crystal, space group, case, method, remark, result, measured
RuNi, R-3m, -, DFT (PBE), -, density of electronic states g(E) within roughly 0.2 eV on either side of the Fermi level 1.375 states/eV per atom; Fermi velocity averaged over the Fermi surface 3.576 10⁵ m/s; energy relative to the P3m1 phase 13.94 meV/atom, -
HfZrO4, C2/m, -, DFT (PBE), -, lattice parameter a 11.96 Å; unit cell dimension b 3.605 Å; c-axis length 6.245 Å; D_calc 8.361 g cm⁻³; average nearest-neighbour interatomic distance 2.205 Å; angle β between the conventional lattice vectors a and c 100.0 degrees, -
AuNi4In3, P-6m2, at 5 GPa, DFT (PBEsol), -, density of electronic states g(E) within roughly 0.2 eV on either side of the Fermi level 1.078 states/eV per atom; spin polarization near the Fermi level -57.05 %; largest local magnetic moment (spin contribution) 0.627 μ_B, -
orthorhombic Nb1 Si2 Zr1, Pmmm, with the lattice vectors of ZrHfSi2, DFT (PBE), -, density of electronic states g(E) within roughly 0.2 eV on either side of the Fermi level 0.633 states/eV per atom; Fermi velocity averaged over the Fermi surface 4.842 10⁵ m/s, -
fcc Pd, -, -, GFN1-xTB (tight binding), -, average volume per atom 16 Å^3/atom, volume 14.71 Å³/atom (diffraction)
monoclinic Hf1 Mo2 S8 Sn1, C2/m, -, DFT (PBE), -, D_calc 4.725 g cm⁻³; average nearest-neighbour interatomic distance 2.453 Å; lattice parameter a 12.20 Å; unit cell dimension b 6.680 Å; c-axis length 7.654 Å; angle β between the conventional lattice vectors a and c 122.8 degrees, -
monoclinic Ge1 Ni4 Si3, Pm, -, DFT-LDA, doubtful: it includes the strain energy of another functional's geometry, ΔE_f -0.5 eV atom⁻¹, -
rhombohedral Cd1 O6 Sn2 Zn1, R3, -0.8% isotropic strain within the (0001) plane, DFT (PBE), -, average volume per atom 13 Å^3/atom, -
trigonal Hg1 Mg5 S6, P3m1, -, DFT (PBEsol), -, average volume per atom 23 Å^3/atom, -
hexagonal C3 Nb1 Ta2, P-6, -, PET-OMat-S (machine-learned potential), -, ΔE_f -0.2 eV atom⁻¹, -
tetragonal Mo1 O6 W1, P4mm, "-2.4% (001) biaxial strain, out-of-plane dimension fixed", DFT (r2SCAN), -, computed smallest direct gap 0.494 eV, -
wurtzite InSb, P63mc, -, PET-OMat-S+D3(BJ) (machine-learned potential), -, average volume per atom 35 Å^3/atom, InSb (F-43m): volume 34.12 Å³/atom (diffraction)
rhombohedral Bi1 Cd2 Cl1, R-3m, -, DFT (r2SCAN), -, ΔE_f -0.3 eV atom⁻¹, -
trigonal La1 Lu1 O3, P3m1, -, DFT (PBEsol), -, elastic tensor component C33 158.7 GPa; elastic tensor component C44 73.48 GPa; VRH Poisson's ratio 0.397; v_L (polycrystal) 4.565 km s⁻¹; transverse sound velocity v_t of the polycrystalline aggregate 1.885 km s⁻¹; Debye temperature Θ_D from the average sound velocity 262.9 K, -
tetragonal Ce1 Pb2 S6 W1, P4/mmm, -, DFT-LDA, doubtful, density of electronic states g(E) within roughly 0.2 eV on either side of the Fermi level 0.793 states/eV per atom; largest local magnetic moment (spin contribution) 0.000 μ_B, -
Sn3Si, P3m1, -, DFT (PBE), -, average volume per atom 32 Å^3/atom, -
hexagonal Ba1 Si2, P6/mmm, -, PET-OMat-S (machine-learned potential), -, ΔE_f -0.3 eV atom⁻¹, Ba1 Si2 (Pnma): formation enthalpy -36.6 kcal/mol (298 K)
orthorhombic Pd1 Si3 Ti1 Zr1, Amm2, -, DFT (PBEsol), -, ΔE_f -0.6 eV atom⁻¹, -
tetragonal Ge2 Hf1 O6 Zr1, P4/mmm, -, DFT (r2SCAN), doubtful, conduction-band effective mass 0.30 m0, -
orthorhombic Ge1 O4 Zr1, Pmn2_1, -, MS2, -, average volume per atom 11 Å^3/atom, Ge1 O4 Zr1 (I41/a): volume 10.41 Å³/atom (diffraction)
trigonal Ge1 Si3, P3m1, "+3% (0001) biaxial strain, out-of-plane dimension fixed", Tersoff (force field), -, lowest optical-branch frequency at the BZ center (negative for an imaginary mode) 139.7 cm⁻¹, -
α-quartz SiO2, -, +0.5% isotropic strain within the (0001) plane, DFT (PBE), doubtful, directional harmonic mean hole mass ⟨1/m_h*⟩⁻¹ 3.342 m0, -
orthorhombic C3 Pb2 Sn1, Imm2, -, DFT (PBEsol), -, K_0 108 GPa, -
NbWS2Se2, -, "sheet, -0.75% biaxial strain in its plane", PET-OMat-S (machine-learned potential), -, "strain energy 1.326 meV/atom; average in-plane stress σ_2D (+ tensile, − compressive) -0.899 N/m", -